Ni3Ag3Sn2 in Pm by PBEsol -> mean distance from the Ni site to its 12 nearest neighbours 2.776 Å
Ti2GaS4 in Fd-3m, at 9 GPa by PBE -> density of states within about 0.4 eV of the Fermi level 0.622 states/eV per atom
ilmenite-type LiAsO3 in R-3 by r2SCAN -> volume 9 Å³ per atom; vs measured: volume 9.48 Å³/atom (diffraction)
SmZnSi in P4/nmm, -3% axial strain in the [100] direction by SevenNet-0 (machine-learned potential) -> volume 20 Å³ per atom
Ti4N4SO in Cm by LDA -> theoretical smallest direct gap 1.930 eV
Sb4SeTe5 in Cm, at 4 GPa by PBE+D3(BJ) -> volume 27 Å³ per atom
Ta5Ti2Ru7 in P4/mmm, under biaxial strain of +1.5% in the (001) plane by PBEsol -> volume 15 Å³ per atom
PtS in P42/mmc, +5.4% shear, axes [110] and [001] by HSE06@PBE -> theoretical band gap 1.5 eV; vs measured: unstrained PtS (tetragonal, B17, P42/mmc): optical gap 0.8 eV (polycrystal)